Li5La6O6I13 (Cm) by DFT-r2SCAN → density ρ 4.68 g/cm³, energy relative to competing phases 38 meV per atom, cohesive energy per atom 4.43 eV per atom
β-gallium(II) sulfide by DFT-HSE06 → calculated smallest direct gap 2.76 eV; vs measured: smallest direct gap 2.8 eV (298 K, approximate one-photon absorption edge)
cubic Pt3Gd (Pm-3m, No. 221) by DFT-r2SCAN → bulk modulus B_0 182 GPa
tetragonal LiKTe (P4/nmm, No. 129) by HSEsol → calculated smallest direct gap 3.30 eV, calculated band gap in the presence of spin-orbit coupling 3.02 eV, density ρ 3.31 g/cm³, energy relative to competing phases -59 meV per atom
tetragonal Co2O2(SO4)·2H2O (I-4, No. 82) by r2SCAN+rVV10 → magnetic moment per atom 0.00 Bohr magnetons per atom
L12 Pt3Pu by DFT-PBE → V/N 18.0 Å³ per atom; vs measured: volume 17.32 Å³/atom (diffraction)
rhombohedral LuHoS3 (R32, No. 155) by r2SCAN+rVV10 (remark: 4f moments left out) → magnetic moment per atom 0.00 Bohr magnetons per atom
triclinic CsHPO3 (P-1, No. 2) by DFT-HSE06 → calculated smallest direct gap 6.61 eV
monoclinic Al2CaSiO6 (Cc, No. 9) by DFT-r2SCAN → electronic dielectric permittivity ε_el (r2SCAN meta-GGA) 3.00
rhombohedral VNaSe2 (R-3m, No. 166) by DFT-r2SCAN → maximum local magnetic moment 1.87 μB, magnetization 0.28 T, energy gain of the FM state over the most stable alternative spin configuration 3 meV per magnetic atom
trigonal Zn2CaSb2 (P-3m1, No. 164) by DFT-HSE06 → V/N 25.8 Å³ per atom; vs measured: volume 25.50 Å³/atom (diffraction)
hexagonal Ni3Ti (P63/mmc, No. 194) by DFT-r2SCAN → V/N 11.4 Å³ per atom
monoclinic SrMnPt2C4N4 (C2/m, No. 12) by DFT-r2SCAN → formation enthalpy -0.12 eV per atom
PrZn3 (Pnma) by DFT-PBE → formation enthalpy -0.33 eV per atom
wurtzite aluminum nitride (P63mc, No. 186) by DFT-r2SCAN → V/N 10.4 Å³ per atom; vs measured: volume 10.43 Å³/atom (diffraction)
trigonal Rh3TeBr7 (P3m1, No. 156) by r2SCAN+rVV10 → density ρ 5.83 g/cm³, energy relative to competing phases 10 meV per atom, cohesive energy per atom 3.30 eV per atom
cubic MgLi2Sb (Fm-3m, No. 225) by DFT-PBE → V/N 19.6 Å³ per atom
orthorhombic Cu4Sc3Si4 (Immm, No. 71) by PBEsol, at 300 K with vibrations → PBEsol volume at room temperature including vibrational effects 14.80 Å³ per atom
NaBiW2O8 (I-4) by an optimally tuned hybrid with spin-orbit coupling → calculated band gap 4.18 eV; vs measured: NaBiW2O8 (alloy, I41/a): band gap 3.5 eV (300 K, optical transmission)
rhombohedral GaNbHfC (R3m, No. 160) by DFT-r2SCAN → density ρ 9.62 g/cm³, energy relative to competing phases 77 meV per atom, cohesive energy per atom 6.49 eV per atom, D(E_F) 0.28 per eV per atom
tetragonal Mn4Co3S6Br2 (P-4m2, No. 115) by r2SCAN+rVV10 → maximum local magnetic moment 4.14 μB, magnetization 0.00 T, energy gain of the FM state over the most stable alternative spin configuration -197.8 meV per magnetic atom
rhombohedral Tl2ZrB2O6 (R-3m, No. 166) by r2SCAN+rVV10 → calculated band gap 3.96 eV
rhombohedral sodium trifluorostannate (NaSnF3) (R3c, No. 161) by HSE06+D3 → calculated band gap 5.05 eV
rhombohedral U3Al2Cs2O13 (R-3m, No. 166) by r2SCAN+U → V/N 17.4 Å³ per atom
La3AgCd3Sn2 (P-62m) by DFT-r2SCAN → bulk modulus B_0 62 GPa
Li3CuH5 (P4/mbm) by DFT-r2SCAN → formation enthalpy -0.19 eV per atom
triclinic W9Fe2Cs3O30 (P1, No. 1) by r2SCAN+U → bulk modulus B_0 102 GPa
hexagonal HgSrO2 (P63/mcm, No. 193) by DFT-r2SCAN → formation enthalpy -1.72 eV per atom
rhombohedral K3As7 (R-3, No. 148) by DFT-HSE06 → calculated band gap 1.88 eV
CsBiSc2Se6 (Cm) by PET-MAD, harmonic (on a structure that the potential relaxed and DFT didn't) → lowest Γ-point optical phonon frequency from a machine-learned potential (negative if imaginary) 33 cm^-1, highest Γ-point phonon frequency without LO-TO splitting (machine-learning potential) 263 cm^-1, minimum phonon frequency over cell-doubling q-points with a machine-learned interatomic potential (negative values denote imaginary frequencies) 13 cm^-1, imaginary soft-mode frequency from an ML potential (most negative value, 0 if none) 0 cm^-1, maximum phonon frequency (machine-learning potential) 295 cm^-1, MLIP-predicted mean phonon wavenumber 127 cm^-1
tetragonal Mg2Cs3F7 (I4/mmm, No. 139) by DFT-r2SCAN → calculated smallest direct gap 7.62 eV
tetragonal BiHgRb (P4/nmm, No. 129) by DFT-r2SCAN → density ρ 7.33 g/cm³, energy relative to competing phases 29 meV per atom, cohesive energy per atom 1.49 eV per atom, D(E_F) 0.41 per eV per atom